Computed values

## HfZr2S3Se3 in P3m1
EV93 results
calculated minimum direct band gap: 1.423 eV

## Mo2Ru in I4/mmm
PBEsol results
V/N: 14.9 Å3/atom

## Heusler SnPd<sub>2</sub>Ti
WC results
heat of formation: -0.64 eV per atom

## CoIrGe<sub>4</sub> in P4/mmm
PBEsol results
D(E) averaged from about 0.4 eV below to about 0.4 eV above E<sub>F</sub>: 0.438 states/eV per atom

## TeO<sub>3</sub> in R-3c
PBEsol results
G<sub>H</sub>: 100.5 GPa
E<sub>Hill</sub>: 224.9 GPa
elastic tensor component C<sub>11</sub>: 200.2 GPa
elastic tensor component C<sub>12</sub>: -17.62 GPa
elastic tensor component C<sub>13</sub>: 82.54 GPa
elastic tensor component C<sub>33</sub>: 259.4 GPa

## Cu<sub>2</sub>O in Pn-3m
BLYP results
V/N: 13.8 Å3/atom
experimental value: volume 12.96 Å³/atom (diffraction)

## MgZrIrCo in F-43m
HISS results
V/N: 15.2 Å3/atom

## YLaO<sub>3</sub> in P-6m2
r2SCAN results
static ε<sub>r</sub>: 13.9
experimental value: YLaO3 (Pnma): static permittivity 29 (film, La2O3 and Y2O3 combined 1:1)

## Mn3MoS8 in R-3m
rVV10 results
remark: doubtful
V/N: 18.6 Å3/atom

## Pd<sub>3</sub>Ge<sub>2</sub> in P-3m1
r2SCAN results
ρλ product along [001]: 9.097 10⁻¹⁶ Ω m²

## RuYNaH<sub>6</sub> in F-43m
HSE06 results
calculated VBM–CBM gap: 3.95 eV

## SnZn<sub>2</sub>SeS<sub>3</sub> in Cm
HSE06 results
heat of formation: -0.69 eV per atom

## MgCd2Zn5S8 in P3m1
SCAN0 results
calculated minimum direct band gap: 3.770 eV

## WYN<sub>3</sub> in R3c, under an applied pressure of 10 GPa
PBEsol results
calculated VBM–CBM gap: 1.48 eV

## CuNiCa<sub>2</sub> in Amm2
HSE06 results
D(E) averaged from about 0.2 eV below to about 0.2 eV above E<sub>F</sub>: 0.446 states/eV per atom
mean carrier speed at the Fermi energy: 4.931 10⁵ m/s

## AlInAsSb in P222<sub>1</sub>
r2SCAN results
heat of formation: -0.34 eV per atom